Compound	Space group	System	Method	Remark	Result	experimental value
orthorhombic thulium manganese silicide (TmMnSi)	Pnma	-	GGA-PBE	-	lattice constant a 6.853 Å; lattice constant b 4.058 Å; lattice constant c 7.657 Å	-
monoclinic Zr4PtZn intermetallic	C2/m	+2% uniaxial strain along [100]	GGA-PBEsol	-	volume 20 Å³/atom	-
tetragonal calcium osmium oxide (CaOsO3)	I4/mcm	-	SevenNet-l3i5 (machine-learned potential)	-	volume 12 Å³/atom	-
hexagonal niobium tungsten sulfide (NbWS4)	P-6m2	+3% biaxial strain in the (0001) plane	PBE+D3(BJ)	-	lowest optical phonon at the zone centre (negative if imaginary) 25.13 cm⁻¹	-
orthorhombic C2Ge2Hf3Pb	Cmm2	-	r²SCAN	-	density of states within about 0.2 eV of the Fermi level 0.538 states/eV per atom	-
orthorhombic tungsten molybdenum nitride (WMoN2)	Pmm2	-	GGA-PBE	-	energy of formation -0.2 eV/atom	-
pyrite-type PdS2	Pa-3	-	PET-OMat-S (machine-learned potential)	-	volume 18 Å³/atom	PdS2 (Pbca): volume 18.99 Å³/atom (diffraction)
D022 Al3V	I4/mmm	-	r²SCAN	-	lattice constant a 3.742 Å; lattice constant c 8.236 Å; density 3.798 g/cm³; mean distance to the nearest neighbour 2.646 Å; shortest distance from Al to its first shell of neighbours 2.646 Å; longest distance from Al to its first shell of neighbours 2.782 Å	a = 3.78, c = 8.321 Å (diffraction)
orthorhombic Co4Ni3Cu intermetallic	Pmmm	-	optB86b-vdW	-	density of states within about 0.2 eV of the Fermi level 1.163 states/eV per atom; spin polarisation near the Fermi level -73.06 %; largest spin moment on one atom 1.623 μB	-
cubic Ge7Si	P-43m	-	GGA-PBE	-	lattice constant a 5.717 Å; density 4.767 g/cm³; mean distance to the nearest neighbour 2.460 Å	-
tetragonal CuI	-	+1% uniaxial strain along [110]	r2SCAN+rVV10	-	lowest optical phonon at the zone centre (negative if imaginary) -27.91 cm⁻¹	-
trigonal AlGa3N3P	P3m1	-	PET-MAD-S 1.6 (machine-learned potential)	without LO-TO splitting	top optical phonon 748 cm-1	-
LiMg6GaO8	P4/mmm	+2% uniaxial strain along [110], other dimensions held	GGA-PBE	-	mean electron mass 0.42 m_e	-
FeB-type SiTi	-	-1.5% uniaxial strain along [100]	GGA-PBEsol	-	density of states within about 0.2 eV of the Fermi level 0.291 states/eV per atom; energy relative to the unstrained cell 1.884 meV/atom; uniaxial stress, positive in tension -2.698 GPa	-
2H-AgGaO2	-	-	GGA-PBE	-	static permittivity 12	-
tetragonal barium strontium iridium oxide (BaSrIrO4)	I4mm	-	revPBE	-	density of states within about 0.2 eV of the Fermi level 0.530 states/eV per atom	-
α-cristobalite GeO2	-	-	MACE-MPA-0 (machine-learned potential)	-	volume 16 Å³/atom	GeO2 (P42/mnm): volume 9.20 Å³/atom (diffraction)
Sb3InO4Se2	Amm2	at 4 GPa	GGA-PBEsol	-	density of states within about 0.2 eV of the Fermi level 0.082 states/eV per atom	-
6H-CSi	P63mc	-	GFN1-xTB (tight binding)	-	volume 11 Å³/atom	volume 10.36 Å³/atom (6-layer polytype, diffraction)
orthorhombic CoPt2Ni intermetallic	Pmmm	-4.5% biaxial strain in the (001) plane	GGA-PBE	-	net moment 0.7 μB/atom	-
tetragonal strontium calcium cobalt oxide (SrCaCo2O4)	I4/mmm	+1.5% biaxial strain in the (110) plane	rigid-ion Morse (force field)	doubtful: it relaxed to a cell whose proportions differ from the given one's by over 8%	energy relative to the unstrained cell 2.785 meV/atom; mean in-plane stress, positive in tension 2.185 GPa	-
orthorhombic AlCu intermetallic	Pmmn	+3.6% biaxial strain in the (010) plane, other dimensions held	GGA-PBEsol	-	calculated band gap 0.0 eV	unstrained AlCu (body-centered orthorhombic): band gap 0 eV (metallic, no gap)
tungsten niobium telluride (WNbTe4)	-	2D slab	RPBE	-	work function 4.9 eV	-
CsCl-type HgMn	Pm-3m	-	r²SCAN	-	density of states within about 0.4 eV of the Fermi level 0.440 states/eV per atom; largest spin moment on one atom 4.051 μB	ordered moment 3.7 μB (powder, for Mn, neutron diffraction)
Tl4O3	-	sheet, +2% biaxial strain in its plane	HSE06@PBE	-	calculated band gap 1.7 eV	-
hcp Cu	P63/mmc	+3% uniaxial strain along [11-20]	GGA-PBE	-	density of states within about 0.2 eV of the Fermi level 0.331 states/eV per atom; mean Fermi velocity 9.639 10⁵ m/s; energy relative to the unstrained cell 3.671 meV/atom; uniaxial stress, positive in tension 3.361 GPa	-
monoclinic N4O4Ta3V	Cm	-	rSCAN	-	volume 13 Å³/atom	-
tetragonal AlNO4	I-4	-	PBE0@PBE	-	calculated smallest direct gap 9.132 eV	-
tetragonal lithium magnesium niobium oxide (Li2MgNb2O7)	I4/mmm	-	GGA-PBEsol	-	mean electron mass 0.42 m_e	-
cubic MgAg2In intermetallic	Fm-3m	-	GGA-PBEsol	-	lattice constant a 6.637 Å; density 8.061 g/cm³; mean distance to the nearest neighbour 2.874 Å	-
monoclinic KNaPt4S3Se3	Cm	+0.8% biaxial strain in the (001) plane	GGA-PBE	-	volume 24 Å³/atom	-
SrCaTi2O6	P4mm	-	GGA-PBEsol	doubtful	hole mass (harmonic mean over directions) 1.373 m_e	-